SCAN+rVV10 run on In2Ga2NSb3 [P3m1, no. 156] finished: atomic volume = 26.3 Å3/atom
rSCAN run on LaCu5 [F-43m] finished: atomic volume = 15.3 Å3/atom
GGA-PBEsol run on LiCdInSe3 [Cm, no. 8] finished: atomic volume = 26.5 Å3/atom
LDA+U run on NaFeO6Cl [P312, no. 149] finished: atomic volume = 10.3 Å3/atom
GGA-PBEsol run on Mg3Ge2CN6 [C2/m, no. 12] finished: atomic volume = 12.0 Å3/atom
SevenNet-l3i5 (machine-learned potential) run on IrRuPt2O8 [Immm] finished: atomic volume = 11.2 Å3/atom
PET-OMAD-S (machine-learned potential) run on ScInZnSe3 [Cmcm], +2% biaxial strain in the (010) plane finished: atomic volume = 24.0 Å3/atom
AM05 run on W2Pt [I4/mcm, no. 140] finished: atomic volume = 16.0 Å3/atom
GGA-PBEsol run on Ti2AlC MAX phase finished: atomic volume = 13.6 Å3/atom
PET-OMAD-S (machine-learned potential) run on Pb2Si3 [R-3m] finished: atomic volume = 27.4 Å3/atom
r²SCAN+D3(BJ) run on indium monotelluride [R3m, no. 160] finished: atomic volume = 36.0 Å3/atom [measured: InTe (Fm-3m): volume 29.22 Å³/atom (diffraction)]
r²SCAN run on CSi7 [Cm, no. 8] finished: atomic volume = 17.3 Å3/atom
rVV10 run on GaAl5P5As [Cm, no. 8] finished: atomic volume = 21.5 Å3/atom
GGA-PBEsol run on MgHgZnCdTe4 [Cm], -2% biaxial strain in the (010) plane finished: atomic volume = 31.8 Å3/atom
PET-OMat-S (machine-learned potential) run on Cd3Mn3S2Se4 [P-3m1, no. 164] (remark: not the ground state) finished: atomic volume = 21.0 Å3/atom
SevenNet-0 (machine-learned potential) run on Mg5ZnO6 [P-6m2] finished: atomic volume = 11.4 Å3/atom
PET-MAD-S 1.6 (machine-learned potential) run on ordered AlP0.75As0.25 [Amm2, no. 38] finished: atomic volume = 21.1 Å3/atom
PET-OMat-S (machine-learned potential) run on KAuC2 [P4/mmm] finished: atomic volume = 24.7 Å3/atom
r²SCAN run on LaCdSi2 [P-3m1, no. 164] finished: atomic volume = 23.3 Å3/atom
r²SCAN+D3(BJ) run on Y2H2SeS3 [Pm, no. 6], +0.75% uniaxial strain parallel to [010] finished: atomic volume = 22.0 Å3/atom
SevenNet-l3i5 (machine-learned potential) run on Co2PbGe2 [P-3m1, no. 164] finished: atomic volume = 16.8 Å3/atom
TM run on BaNi2Cd [R-3m] finished: atomic volume = 22.4 Å3/atom
HSE06 run on MnCoRuSn [Pmmm, no. 47] finished: atomic volume = 15.0 Å3/atom
vdW-DF-cx run on indium(I) selenide [P-3m1, no. 164] finished: atomic volume = 27.7 Å3/atom